First-principles data

[PBE+U] monoclinic NbVO5 (niobium vanadium oxide) [P2/m]: electron effective mass = 1.40 mₑ
[PET-OMAD-S (machine-learned potential)] CsI3 [Pnma], (010) surface, 10.2 Å film: E_surf = 0.05 J/m^2
[PBEsol] BaPbTi2O6 [P4mm], neutral Pb interstitial, 30-atom cell, from the pure elements: defect formation energy = 7.25 eV
[PBEsol] trigonal intermetallic CoPdNi [P3m1], (11-20) face, film thickness 3.9 Å: E_surf = 2.25 J/m^2
[PBE] Zr3CN2 [Immm], (010) surface, 4.6 Å film: E_surf = 1.54 J/m^2
[vdW-DF-cx] β-tin Si: mean density of states in a window of roughly ±0.4 eV centred on EF = 0.387 states/eV per atom
[PBE] monoclinic Ta3Ge2Si4 [C2], (001) face, film thickness 13.3 Å: work function = 4.30 eV
[PBE] trigonal Cd2AsCl [P3m1]: E_f = -0.41 eV atom⁻¹
[PET-OMAD-S (machine-learned potential)] gamma-TiCu [P4/nmm]: average volume per atom = 13.8 Å^3/atom; vs expt.: volume = 14.22 Å³/atom (diffraction)
[PBE+D3(BJ)] TaW3Se8 [P-6m2], neutral W vacancy (site 1 of 2), 36-atom cell: average outward movement of the atoms coordinating the defect site = -0.011 Å, maximum displacement of a host atom from its unrelaxed position = 0.045 Å
[LDA] KLaTi2O6 [I-42m], (100) surface, 8.2 Å film: electron affinity = 4.17 eV
[BLYP] rhombohedral MgO (magnesium oxide) [R-3m], O-site Cl (Cl_O), (111)-oriented, in-plane biaxial strain of -2.4%, 1 of 16 sites doped (remark: doubtful: it includes the strain energy of another functional's geometry): substitutional energy = 8.93 eV
[r²SCAN] hexagonal intermetallic Ag3Cd [P63/mmc], (0001) face, film thickness 7.2 Å (remark: doubtful): mean density of states in a window of roughly ±0.2 eV centred on EF = 0.243 states/eV per atom
[PBE] trigonal HgSb2O6 [P-31m]: a-axis lattice constant = 5.363 Å, c-axis lattice parameter = 5.024 Å; vs expt.: a = 5.27, c = 4.81 Å (PbSb2O6 type)
[revPBE+D3] trigonal CaZn2P2 (calcium zinc phosphide) [P-3m1], neutral H at an interstitial site (H_i), 30-atom supercell, elemental reference states (remark: doubtful: it includes the strain energy of another functional's geometry): defect formation energy = 1.68 eV
[PBEsol] Hf2CoPt3Si4 [Cm]: E_f = -0.80 eV atom⁻¹
[RPBE] W, (001) slab, roughly 8 angstroms thick: mean density of states in a window of roughly ±0.2 eV centred on EF = 0.803 states/eV per atom
[PBEsol] corundum-type Ti2O3, (0001) face, film thickness 9.3 Å: E_surf = 1.84 J/m^2
[LDA] monoclinic Pb6S3SeTe2 [P2/m], (110) face, film thickness 3.8 Å (remark: doubtful: it includes the strain energy of another functional's geometry): E_surf = 0.63 J/m^2
[MACE-MPA-0 (machine-learned potential)] rhombohedral Y2CO [R-3m]: E_f = -1.82 eV atom⁻¹
[LDA] hexagonal TaPbS2 (tantalum lead sulfide) [P63/mmc], (11-20) face, film thickness 8.2 Å: work function = 4.22 eV
[PBEsol] NaNO2 [Imm2], (010) surface, 8.1 Å film: ionization potential (IP) = 6.14 eV
[HSE06@PBE] GaAl2N3 (gallium aluminum nitride), (010) slab, thickness ≈ 14 Å, indexed as {110} in the underlying cubic cell, In substituted for the outermost Al: ionization potential (IP) = 5.33 eV
[PW91] orthorhombic TiGeO4 [Cmmm], (010) face, film thickness 9.6 Å: electron affinity = 6.80 eV
[vdW-DF-C09] hexagonal WSTe [P-6m2], W-site Cr (Cr_W) (next to 6 Te), Cr doping level: 12.5% (remark: doubtful): calculated HOMO-LUMO gap = 0.040 eV
[PET-MAD-S 1.6 (machine-learned potential)] fluorite-type PtGa2 [Fm-3m], (110) face, film thickness 8.4 Å: E_surf = 1.08 J/m^2
[PBE] tetragonal Ba2TaSnO6 (barium tantalum tin oxide) [P4/mmm]: mean density of states in a window of roughly ±0.4 eV centred on EF = 0.099 states/eV per atom
[PBEsol] monoclinic LuNbO4 (lutetium niobium oxide) [P2/c], (001) face, film thickness 10.4 Å: ionization potential (IP) = 7.29 eV
[MACE-MPA-0 (machine-learned potential)] cubic intermetallic Ti4Pt4Sn3Pb [P-43m]: bulk modulus B = 127 GPa
[PBEsol] beta-Mg2P2O7: calculated electronic band gap = 5.43 eV
[WC] monoclinic ordered Mg0.8Zn0.2O [C2/m], (100) face, film thickness 17.2 Å: calculated electronic band gap = 0.31 eV
[GFN1-xTB (tight binding)] hexagonal NbMoS4 (niobium molybdenum sulfide) [P-6m2], neutral H at an interstitial site (H_i), 24 atoms/cell: mean density of states in a window of roughly ±0.4 eV centred on EF = 0.343 states/eV per atom